Simulation summary

With HSE06, we obtain for wurtzite-stannite Cu₂HgGeS₄ (space group Pmn2₁, #31) a length of lattice vector a of 7.730 angstrom, a lattice parameter b of 6.590 angstrom, a c of 6.336 angstrom, a density of 5.439 g/cm3, an average nearest-neighbor distance ⟨dNN⟩ of 2.293 angstrom and a shortest Ge nearest-neighbour distance of 2.231 angstrom. Experiment gives it a = 7.688, b = 6.556, c = 6.314 Å (X-ray powder diffraction, on the paper's own axes) and a density of 5.526 g/cm³ (wurtz-stannite, 300 K, X-ray).
With GGA-PBEsol, we obtain for Ga4Al3Sb4As3 (space group Imm2) an electron effective mass m* of 0.04 m_e.
Calculations on Mn₂Ni₃ (space group R-3m, #166) ((10-10) plane strained biaxially by -3.6%, remaining dimensions unchanged) with GGA-PBEsol (remark: doubtful) yield a mean density of states in a window of roughly ±0.2 eV centred on EF of 1.519 states/eV per atom and a maximum spin magnetic moment on a single atom of 0.402 μB.
Calculations on Rh₄Sb₄SeS₃ (space group R3, #146) (under biaxial strain of -1.5% in the (0001) plane) with r²SCAN yield a theoretical minimum direct energy gap of 1.286 eV.
Calculations on TiSn₂S₃Se₃ (space group R3, #146) (+1% axial strain in the [11-20] direction) with MS-PBEl yield a theoretical minimum direct energy gap of 0.766 eV.
Calculations on Au₈AgSi₂ (space group C2/m, #12) with GGA-PBEsol yield a density of 15.66 g/cm3, an average nearest-neighbor distance ⟨dNN⟩ of 2.507 angstrom, a length of lattice vector a of 14.63 angstrom, a lattice parameter b of 4.203 angstrom, a c of 6.622 angstrom and a lattice angle β of the conventional cell of 115.0 degrees.
Calculations on Co₁₀CuPd (space group Cm, #8) with GGA-PBEsol yield a ΔHf of 0.06 eV atom⁻¹.
Calculations on Sr4TeSe3 (space group P4/mmm) with PET-MAD-S 1.6+D3(BJ) (machine-learned potential) yield a mean atomic volume of 31.9 Å³/atom.